Simulation summary

We ran r2SCAN on the V-Cr compound VCr8 (I4/mmm) and found that its cell volume per atom is 11.5 Å^3/atom.
When α-rubidium azide (I4/mcm) is calculated with HSEsol, the cell volume per atom is 18.2 Å^3/atom.
When Mg4Mo3WN8 (magnesium molybdenum tungsten nitride) (Imm2) is calculated with SevenNet-0 (machine-learned potential), the cell volume per atom is 9.9 Å^3/atom.
When CsMo3S3 (cesium molybdenum sulfide) (P63/m) is calculated with PET-MAD-S 1.6+D3(BJ) (machine-learned potential), the cell volume per atom is 23.4 Å^3/atom.
When lanthanum orthoantimonate (I41/a) is calculated with MACE-MPA-0 (machine-learned potential), the cell volume per atom is 14.7 Å^3/atom.
We ran MACE-MPA-0 (machine-learned potential) on Zr4GaC (zirconium gallium carbide) (P4/mcc) and found that its cell volume per atom is 17.8 Å^3/atom.
We ran MACE-MPA-0 (machine-learned potential) on Ca2Ir2GaGe (calcium iridium gallium germanide) (P4mm) and found that its cell volume per atom is 21.1 Å^3/atom.
When the Hf-Nb-In compound Hf5Nb3In4 (Cm) is calculated with MACE-MPA-0 (machine-learned potential) (remark: doubtful: it relaxed to a cell whose proportions differ from the given one's by over 8%), the cell volume per atom is 20.8 Å^3/atom.
We ran PBEsol on RbKBi2O4 (rubidium potassium bismuth oxide) (C2) and found that its cell volume per atom is 19.9 Å^3/atom.
When Cu2SiS3 (Imm2) is calculated with HSE12, the cell volume per atom is 17.8 Å^3/atom.
When GaAl3In2P4As2 (C2) is calculated with PBEsol, the cell volume per atom is 22.7 Å^3/atom.
We ran MEAM (force field) on the Pt-Cu compound PtCu4 (I4/m) and found that its cell volume per atom is 12.5 Å^3/atom.
We ran HSE06 on hexagonal perovskite RbCoCl3 (P63/mmc) and found that its cell volume per atom is 26.6 Å^3/atom.
We ran PET-MAD-S 1.6 (machine-learned potential) on Fr2NaInF6 (francium sodium indium fluoride) (Fm-3m) and found that its cell volume per atom is 18.4 Å^3/atom.
When the Pd-Ag-Zn-In compound PdAgZnIn (F-43m) is calculated with PET-OMat-S (machine-learned potential), the cell volume per atom is 17.2 Å^3/atom.
We ran r2SCAN on the Ta-Co-Al compound TaCoAl2 (P4/mmm) and found that its cell volume per atom is 13.8 Å^3/atom.
When BaSr3Sn2Te6 (barium strontium tin telluride) (P1) is calculated with PBEsol, the cell volume per atom is 36.0 Å^3/atom.
When Hf5TiCuTe2 (hafnium titanium copper telluride) (Amm2) is calculated with r2SCAN, the cell volume per atom is 20.2 Å^3/atom.
When YAuSi (yttrium gold silicide) (Cmc21) is calculated with r2SCAN, the cell volume per atom is 20.7 Å^3/atom. In the lab, YAuSi (P63mc) shows a volume of 20.03 Å³/atom (diffraction).
When the Pd-Ag-Bi compound Pd6AgBi (P4/mmm) is calculated with PBEsol, the cell volume per atom is 15.9 Å^3/atom.
We ran r2SCAN on the V-Cr-Pt compound V3CrPt4 (I4/mmm) (remark: doubtful) and found that its cell volume per atom is 14.3 Å^3/atom.
We ran PBEsol on RhAsTe (P213) and found that its cell volume per atom is 19.4 Å^3/atom.
When Sr2PtCd3Al4 (P-4m2) is calculated with r2SCAN, the cell volume per atom is 22.9 Å^3/atom.
We ran r2SCAN on AgBS2 (I-42d) and found that its cell volume per atom is 16.1 Å^3/atom.
We ran HSE06 on the Sc-Co-Ga compound Sc2Co3Ga (P63/mmc) (remark: doubtful: the cells may be in different spin or electronic states, so their differences needn't come from the stated change) and found that its cell volume per atom is 13.8 Å^3/atom.
When Ta12RhAuSb2 (tantalum rhodium gold antimonide) (Pmm2) is calculated with r2SCAN, the cell volume per atom is 17.8 Å^3/atom.
When the Nb-Ir-Al compound NbIr3Al2 (P4/mmm) is calculated with MACE-MPA-0 (machine-learned potential), the cell volume per atom is 14.5 Å^3/atom.
We ran PBEsol on Ni4Al (Imma) and found that its cell volume per atom is 10.9 Å^3/atom.
When the Zr-Sn-Fe-Co compound Zr2Sn2FeCo (P4212) is calculated with PET-OMat-S (machine-learned potential), the cell volume per atom is 18.2 Å^3/atom.
When Hg4CdS4Te (I-4m2) is calculated with PET-OMat-S (machine-learned potential), the cell volume per atom is 28.6 Å^3/atom.
When the Mo-Cr compound Mo2Cr (P-3m1) is calculated with MACE-MPA-0 (machine-learned potential), the cell volume per atom is 14.5 Å^3/atom.
We ran PBEsol on CdMg3Zn2Te6 (cadmium magnesium zinc telluride) (Cm) and found that its cell volume per atom is 31.7 Å^3/atom.